PET-OMat-S (machine-learned potential) run on AlB2-type MgB2 in P6/mmm finished: volume per atom = 9.6 Å3/atom [experimental value: volume 9.68 Å³/atom (diffraction)]
DFT-PBEsol run on rutile RuO2 finished: volume per atom = 10.3 Å3/atom [experimental value: volume 10.46 Å³/atom (diffraction)]
DFT-r2SCAN run on tetragonal lanthanum ruthenium carbide LaRuC in P4/nmm finished: volume per atom = 19.7 Å3/atom
DFT-PBEsol run on orthorhombic ordered Sr1.5Ca0.5ZnN2 in Amm2 finished: volume per atom = 18.0 Å3/atom